{"compound": "SrHfO₃ (strontium hafnate)", "space_group": "P4/mbm", "method": "HSE06@PBE", "calculated bandgap energy [eV]": 5.57, "lab value": "SrHfO3 (cubic perovskite, Pm-3m): band gap = 6.1 eV"}
{"compound": "Ir₅Ge₂Si₃", "space_group": "P4/mmm", "method": "DFT-PBE", "calculated bandgap energy [eV]": 0.00}
{"compound": "NiZnPb2", "space_group": "P-3m1", "method": "TPSS", "calculated bandgap energy [eV]": 0.00}
{"compound": "Li₂SbNbO₆", "space_group": "Amm2", "method": "DFT-PBE", "calculated bandgap energy [eV]": 1.46}
{"compound": "Ti₂WSiO₈", "space_group": "Pm", "system": "with the lattice vectors of WHf₂SiO₈", "method": "DFT-r2SCAN", "calculated bandgap energy [eV]": 0.00}
{"compound": "Hf₂PbBaO₆", "space_group": "P4/mmm", "method": "WC", "calculated bandgap energy [eV]": 3.35}
{"compound": "Al₂Ga", "space_group": "C2/c", "system": "at a pressure of 16 GPa", "method": "PW91", "calculated bandgap energy [eV]": 0.00}
{"compound": "GaIn₃P₄", "space_group": "Cm", "system": "+1% strain applied along the [001] axis", "method": "WC", "calculated bandgap energy [eV]": 0.45, "lab value": "In0.75Ga0.25P (P63mc): band gap = 1.6 eV (nanostructure, 10 K, photoluminescence assigned to band-to-band emission)"}